DFT results

According to r2SCAN+D3(BJ), tetragonal AgO₄ScSn (I4̄) has an ε(0) of 7.7.
At the r²SCAN level, scheelite-type O₄ScV (I4₁/a) shows an ε(0) of 21.8.
At the r²SCAN level, monoclinic CaO₇Si₂Sn (C2) shows an ε(0) of 9.4.
According to GGA-PBEsol, tetragonal GeLa₂MoO₈ (I4̄) ((001) plane strained biaxially by +1.6%) has an ε(0) of 17.8.
At the GGA-PBEsol level, tetragonal Ga₂Se₂Te (I4₁md) ((100) plane strained biaxially by +4.5%, remaining dimensions unchanged) shows an ε(0) of 9.7.
At the GGA-PBEsol level, triclinic Br₄Cl₂LuRb₃ (P1̄) shows an ε(0) of 6.5.
At the GGA-PBEsol level, cubic InIrMgZr (F4̄3m) (+3% strain applied along the [110] axis) (remark: doubtful) shows an ε(0) of 38.3.
At the r2SCAN+D3(BJ)-ATM level, BCT-OZn (remark: doubtful) shows an ε(0) of 8.6. Measurements on OZn (P63mc) find a static permittivity of 9.26.
According to GGA-PBEsol, tetragonal Cs₂I₄Se (I4/mmm) ((001) plane strained biaxially by +2.4%) has an ε(0) of 7.1.
At the GGA-PBEsol level, KAg2SbCl6 (R-3) shows an ε(0) of 14.3.
At the r²SCAN level, NaCl-type MgSe (-1.5% strain applied along the [111] axis) shows an ε(0) of 16.5.
At the r²SCAN level, orthorhombic InLaO₃ (Pnma) (-1.5% strain applied along the [100] axis) shows an ε(0) of 25.0. When unstrained InLaO3 (perovskite, Pnma) is measured, the static permittivity is 39.
At the r2SCAN+D3(BJ)-ATM level, cubic O₈TiZr₃ (P4̄3m) shows an ε(0) of 29.1.
According to GGA-PBEsol, trigonal HgIO₆Y (P312) (keeping the AcHgO₆I lattice) (remark: doubtful) has an ε(0) of 77.6.
According to r²SCAN, monoclinic Ga₃InS₂Se₄ (Cm) has an ε(0) of 7.8.
According to GGA-PBEsol, monoclinic AlCu₃Ga₂O₆ (C2/m) has an ε(0) of 10.2.
According to r²SCAN, tetragonal S₂Si (I4̄2d) (+3.38% [110]/[001] shear strain) has an ε(0) of 7.1.
According to r²SCAN, NaGaSe2 (I4/mcm) has an ε(0) of 13.7.
At the GGA-PBEsol level, monoclinic BeSSeTeZn₂ (C2) shows an ε(0) of 10.1.
According to GGA-PBEsol, cubic Be₃Se₄Zn (P4̄3m) has an ε(0) of 8.4.
At the GGA-PBEsol level, monoclinic CdHgMgTe₃ (Cm) (remark: doubtful) shows an ε(0) of 13.3.
At the GGA-PBEsol level, Zn2GeO4 (Imma) (on the lattice of Zn2SiO4) shows an ε(0) of 11.4. As measured, unstrained Zn2GeO4 (R-3) has a static permittivity of 7.02 (polycrystal, infrared dispersion analysis).
At the r²SCAN level, trigonal Cl₆Cs₂IrNa (P3̄m1) shows an ε(0) of 5.6.
At the GGA-PBEsol level, monoclinic H₂Rb₂SSe (Pm) shows an ε(0) of 6.7.
According to r²SCAN, cubic BaF₆Si (Fm3̄m) ((001) plane strained biaxially by +3%) has an ε(0) of 5.3.
At the r2SCAN+D3(BJ) level, rhombohedral Al₃In₂N₅ (R3m) ((0001) plane strained biaxially by +2%) shows an ε(0) of 10.1.
According to r²SCAN, rhombohedral MgS₂Se₂Zn₃ (R3m) (-1% strain applied along the [0001] axis) has an ε(0) of 8.4.
At the GGA-PBEsol level, triclinic CuHfHgNaSSe₃ (P1) (remark: doubtful) shows an ε(0) of 14.3.
At the GGA-PBEsol level, Ga2SiSe (I-42d) (-1% biaxial strain in the (100) plane) (remark: doubtful) shows an ε(0) of 16.2.
According to r²SCAN, K2PdH2 (I4/mmm) has an ε(0) of 8.9.
According to GGA-PBEsol, rhombohedral La₂NaO₆Ta (R3) has an ε(0) of 20.0.
According to GGA-PBEsol, orthorhombic Cd₃MgTe₄ (Amm2) (remark: doubtful) has an ε(0) of 10.6.